Computed values

| Compound | Symmetry | System | Functional | Remark | Result | measured |
|---|---|---|---|---|---|---|
| Ba3Bi2O7 | I4/mmm, tetragonal | - | DFT-LDA | doubtful: it includes the strain energy of another functional's geometry | formation energy from the elements -2.37 eV atom⁻¹ | - |
| CuGaMn2 | P4/mmm, tetragonal | - | PBEsol+SOC | - | total magnetic moment per atom 1.38 Bohr magnetons per atom | - |
| AsCuK4LiP | Cm, monoclinic | - | HSE06 hybrid DFT | - | atomic volume 28.4 Å³ per atom | - |
| KO3Ta | Cmmm, orthorhombic | - | DFT (PBEsol) | - | hole effective mass (harmonic mean over directions) 2.107 m_e; G_VRH 62.95 GPa; VRH-averaged elastic modulus E 164.4 GPa; ν_VRH 0.306; longitudinal acoustic velocity (polycrystalline average) 5.801 km/s | KO3Ta (Pm-3m): shear modulus 124 GPa, Young's modulus 316 GPa, Poisson's ratio 0.27 |
| HfRh6Sn | P4/mmm, tetragonal | - | DFT (PBEsol) | - | DOS within ~0.2 eV of EF 0.903 states/eV per atom | - |
| Cl2HgKNO3 | P6_3/mmc, hexagonal | - | SG4 | doubtful: it relaxed to a cell whose proportions differ from the given one's by over 8% | calculated minimum direct band gap 3.043 eV | - |
| Al5As2N3 | R3m, rhombohedral | - | PET-OMAD-S (machine-learned potential) | - | formation energy from the elements -0.73 eV atom⁻¹ | - |
| Rb3TaTe4 | I-43m | +1.2% biaxial strain in the (001) plane | r2SCAN meta-GGA | - | hole effective mass (harmonic mean over directions) 0.892 m_e; strain energy Es 1.057 meV/atom; direction-averaged in-plane stress σip (positive for tension) 0.332 GPa | - |
| CsScMnI6 | P312 | +3% biaxial strain in the (0001) plane, other dimensions held | WC | - | maximum site-projected spin moment 4.423 μB | - |
| La3Ni2O6 | I4/mmm, tetragonal | +2.4% (001) biaxial strain | DFT (PBEsol) | - | atomic volume 13.8 Å³ per atom | unstrained La3Ni2O6 (I4/mmm): volume 13.83 Å³/atom (298 K, diffraction) |
| GaSrZn3 | I4mm, tetragonal | +0.75% (110) biaxial strain | DFT (PBEsol) | - | DOS within ~0.2 eV of EF 0.453 states/eV per atom; strain energy Es 0.504 meV/atom; direction-averaged in-plane stress σip (positive for tension) 0.739 GPa | - |
| MnAg3Se4 | I-42m | spins alternating (101) planes | HSE06 hybrid DFT | - | total magnetic moment per atom 0.00 Bohr magnetons per atom | - |